DFT results

DFT-r2SCAN gives tetragonal Ga₂FeMn (space group P4/mmm) a max. atomic moment of 3.35 μB, a magnetization of 0.16 T, a modulus of the electron spin polarization P(E_F) of 2 % and an energy of the lowest non-ferromagnetic order relative to the ferromagnetic state of -93 meV per magnetic atom.
r2SCAN+rVV10 gives MgAgAs-type PtLuSb a modulus of rigidity of 58 GPa and a Young's modulus E of 150 GPa.
the study of adsorption in HSE06+D4 (starting from r2SCAN's structures) predicts that the orthorhombic Nb₂BaO₄(010) surface (space group Pbcm) (remark: at this coverage) has an E_ads(H) from HSE06+D4 of 0.23 eV.
DFT-r2SCAN predicts that the tetragonal In₄YCa₃(111) surface (space group P4/mmm) has a surface energy of 0.81 J m⁻².
r2SCAN+rVV10 gives K4Na4W7MoO24 (space group P4mm) an elongation of the Wulff shape of 1, a flatness of the Wulff construction of 1.01, a weighted surface energy γ̄ (Wulff shape) of 1.36 J m⁻², a 5 nm particle formation energy of -2.219 eV atom⁻¹ and a sphericity of the Wulff shape of 0.918.
DFT-r2SCAN gives cubic Y₄As₃ (space group I4̄3d) a V/N of 23.7 A^3/atom.
DFT-r2SCAN gives Zr2NiGe2 (space group C2/m) a magnetization M of 0.00 Bohr magnetons per atom.
DFT-r2SCAN predicts that orthorhombic BeGdCsTe₃ (space group Cmcm) has a magnetization M of 0.00 Bohr magnetons per atom.
DFT-r2SCAN gives B2 IrSc (space group Pm3̄m) an elongation of the Wulff shape of 1, a flatness of the Wulff construction of 1, a relative area of the most exposed facet family in the Wulff construction of 54 %, a weighted surface energy γ̄ (Wulff shape) of 2.18 J m⁻², a 5 nm particle formation energy of -0.840 eV atom⁻¹ and a sphericity of the Wulff shape of 0.96.
DFT-HSE06 predicts that Gd3Ga5O12 (space group Ia-3d) (remark: the magnetic order is undecided) has a max. atomic moment of 6.90 μB, a magnetization of 0.00 T and an energy of the lowest non-ferromagnetic order relative to the ferromagnetic state of 0.0 meV per magnetic atom.
In experiments on NaRh2O4 (Pnma), the volume is 10.51 Å³/atom (diffraction). DFT-r2SCAN gives NaRh2O4 (space group Pnma) a V/N of 10.5 A^3/atom.
DFT-r2SCAN predicts that GdMn3V4O12 (space group Im-3) (remark: with most of the surface rearranged) has an elongation of the Wulff shape of 1, a flatness of the Wulff construction of 1, a weighted surface energy γ̄ (Wulff shape) of 1.388 J m⁻², a 5 nm particle formation energy of -2.509 eV atom⁻¹ and a sphericity of the Wulff shape of 0.98.
DFT-r2SCAN predicts that orthorhombic IrSe₂ (iridium diselenide) (space group Pnma) has a calculated density of 9.78 g/cm^3, a decomposition energy (negative if stable) of -73 meV per atom and a cohesive energy of 4.48 eV atom⁻¹.
Experimentally, CdSnP2 (I-42d) has a formation enthalpy of -89.8 kJ/mol. HSE06+D3 predicts that chalcopyrite CdSnP2 (space group I-42d) has an E_f of -0.13 eV atom⁻¹.
DFT-r2SCAN gives cubic Be₃₂Se₃₁Cl (space group P4̄3m) a calculated density of 4.18 g/cm^3, a decomposition energy (negative if stable) of 42 meV per atom, a cohesive energy of 4.05 eV atom⁻¹ and a Fermi-level density of states of 0.07 per eV per atom.
DFT-r2SCAN predicts that MgRh3B2 (space group P6/mmm) has a calculated density of 7.86 g/cm^3, a decomposition energy (negative if stable) of 23 meV per atom, a cohesive energy of 5.58 eV atom⁻¹ and a Fermi-level density of states of 0.17 per eV per atom.
DFT-r2SCAN predicts that tetragonal Sr₄LiSi₄N₈F (space group P4nc) has a magnetization M of 0.00 Bohr magnetons per atom.
HSE06 with spin-orbit coupling where it matters, over all directions gives tetragonal ReLa₂O₅ (space group I4/m) an electron effective mass m* of 1.69 m_0.
derived from HSE06, and from a hydrogen-like model (on r2SCAN's band mass), and from the study of a defect (r2SCAN, against HSE06's band edges) predicts that a substitutional As dopant (As(Si)) in open-framework silicon (Si24) (space group Cmcm) has an ionized As defect formation energy at E_F = E_CBM of 0.84 eV.
DFT-r2SCAN gives the hexagonal Al₃Ag₂Ba(112̄1) surface (space group P6/mmm) an E_vac − E_F of 3.46 eV.
r2SCAN+U+rVV10 predicts that CrV(P2O7)2 (space group P1) has a computed bandgap of 0.48 eV.
the study of doping limits (r2SCAN, against HSE06's band edges) predicts that Al2SeO6 (space group P42/mnm) has a p-type doping limit relative to the valence band maximum of 0.12 eV.
r2SCAN+rVV10 gives rhombohedral Sc₅SbTe₄ (space group R3̄m) an E_surf for the lowest-energy termination of the most easily formed face of 0.65 J m⁻² and a work function Φ for the most stable facet and termination of 3.91 eV.
r2SCAN+U gives the rhombohedral VAlO₃(112̄0) surface (space group R3c) (on: anion) an energy of adsorption E_ad of H bound to an anion of -0.19 eV.
r2SCAN+U predicts that the triclinic Fe₇GaP₈O₃₂(102) surface (space group P1) has a surface energy of 0.50 J m⁻².
DFT-r2SCAN gives the rhombohedral Al₈TiC₇(0001) surface (space group R3̄m) (remark: on the second side of (0001), next to Al and C) a r2SCAN E_act for surface dissociation of H₂ (gas-phase initial state) of 0.819 eV, a H₂ dissociated-state energy with the fragments next to each other (r2SCAN meta-GGA) of 0.34 eV and an E_TS(H₂ dissociation, r²SCAN) of 0.82 eV.
DFT-r2SCAN predicts that the neutral Ga vacancy (V(Ga)) in monoclinic AlGa₃N₄ (space group Pm) has a vacancy-induced Δμ_tot of 3 μB.
r2SCAN, against HSE06's band edges predicts that Fe on Al's site in Cu2InAlSeS3 (space group P1) has an energy of the defect's acceptor level (E_VBM = 0) of 1.30 eV and an ionization energy of the deepest defect level, measured from the nearer band edge of 0.57 eV.
DFT-r2SCAN gives cubic RuNbTa₂ (space group Fm3̄m) a computed bandgap of 0.00 eV.
an optimally tuned hybrid (PBE-based) predicts that rhombohedral HfSr₄O₆ (space group R3̄c) has an optimally tuned α_SR of 26.5 % and a Wannier spread Ω of the orbital used for tuning of 1.34 Å².
DFT-r2SCAN gives the tetragonal SnLaO(101) surface (space group P4/nmm) a surface energy of 0.67 J m⁻².
DFT-r2SCAN gives Ba3MoN3 (space group P63/m) a bulk elastic modulus of 39 GPa.